## BIn5N6 (space group P31m)
GFN1-xTB (tight binding) results
shear modulus (VRH average): 41.19 GPa
Young's modulus E in the Hill approximation: 108.5 GPa
C11: 161.3 GPa
C12: 74.06 GPa
C13: 62.85 GPa
C33: 168.9 GPa

## zinc-blende CdSe (space group F-43m)
GGA-PBEsol results
shear modulus (VRH average): 15.45 GPa
Young's modulus E in the Hill approximation: 42.18 GPa
C11: 63.76 GPa
C12: 46.18 GPa
C44: 22.54 GPa
observed: CdSe (F-43m): Young's modulus = 53 GPa (film, on GaSb (211)B substrate, nanoindentation); CdSe (P63mc): shear modulus = 15.3 GPa

## tantalum bromide Ta2Br (space group C2/m)
PET-MAD-S 1.6 (machine-learned potential) results
shear modulus (VRH average): 61.78 GPa
Young's modulus E in the Hill approximation: 160.8 GPa
Voigt-Reuss-Hill Poisson ratio ν_VRH: 0.302
longitudinal sound velocity v_l (polycrystalline): 4.083 km s⁻¹
isotropic aggregate V_S: 2.176 km s⁻¹
Θ_D (elastic): 272.5 K

## baddeleyite-type HfO2
GGA-PBEsol results
shear modulus (VRH average): 104.8 GPa
Young's modulus E in the Hill approximation: 268.2 GPa
E − E_fluorite: -69.45 meV per atom
Voigt-Reuss-Hill Poisson ratio ν_VRH: 0.280
longitudinal sound velocity v_l (polycrystalline): 5.760 km s⁻¹
observed: shear modulus = 109.2 GPa (powder, sonic resonance at room temperature), Young's modulus = 240 GPa (monoclinic, 298 K); HfO2 (phase not stated): Poisson's ratio = 0.25 (bulk value)

## tin antimonide Sn3Sb4 (space group P63/m)
DFT-LDA results
shear modulus (VRH average): 1.71 GPa
Young's modulus E in the Hill approximation: 4.97 GPa
C11: 20.71 GPa
C12: 19.20 GPa
C13: 15.04 GPa
C33: 32.92 GPa

## magnesium mercury telluride MgHgTe2 (space group P3m1)
GGA-PBE results
shear modulus (VRH average): 12.15 GPa
Young's modulus E in the Hill approximation: 32.57 GPa
C11: 52.36 GPa
C12: 28.28 GPa
C13: 21.48 GPa

## tin hydride SnH2 (space group Fm-3m)
PET-MAD-S 1.6 (machine-learned potential) results
shear modulus (VRH average): 11.34 GPa
Young's modulus E in the Hill approximation: 31.72 GPa
C11: 65.18 GPa
C12: 45.77 GPa
C44: 12.58 GPa
Voigt-Reuss-Hill Poisson ratio ν_VRH: 0.399

## MgZn3HfO6 (space group R3m)
SevenNet-l3i5 (machine-learned potential) results
shear modulus (VRH average): 48.23 GPa
Young's modulus E in the Hill approximation: 129.3 GPa
C11: 223.2 GPa
C12: 126.4 GPa
C13: 92.79 GPa
C33: 167.8 GPa

## As3Ga8P2Sb3 (space group P3m1)
MACE-MPA-0 (machine-learned potential) results
shear modulus (VRH average): 29.34 GPa
Young's modulus E in the Hill approximation: 75.19 GPa
C11: 92.58 GPa
C12: 38.47 GPa
C13: 31.87 GPa
C33: 129.3 GPa

## titanium hafnium silicide TiHfSi (space group P63/mmc)
PET-MAD-S 1.6 (machine-learned potential) results
shear modulus (VRH average): 71.10 GPa
Young's modulus E in the Hill approximation: 179.8 GPa
C11: 229.8 GPa
C12: 104.9 GPa
C13: 67.50 GPa
C33: 213.1 GPa

## Ge3Sn (space group P-4m2)
MACE-MPA-0 (machine-learned potential) results
shear modulus (VRH average): 25.42 GPa
Young's modulus E in the Hill approximation: 66.39 GPa
C11: 93.60 GPa
C12: 30.67 GPa
C13: 45.84 GPa
C33: 81.05 GPa

## 6H-SiC (space group P63mc), started as P63mc
PBE+D3 results
shear modulus (VRH average): 194.6 GPa
Young's modulus E in the Hill approximation: 450.2 GPa
C11: 502.6 GPa
C12: 105.4 GPa
C13: 49.85 GPa
observed: shear modulus = 195 GPa (α (mainly 6H), ceramic, hot-pressed, Al-based sintering aid, ultrasonic wave speeds), Young's modulus = 450 GPa (6H, approximate value), C11 = 502 GPa (6H, single crystal), C12 = 92 GPa (6H, single crystal, 298 K, mixed polytype specimen, predominantly 6H), C13 = 52 GPa (6H)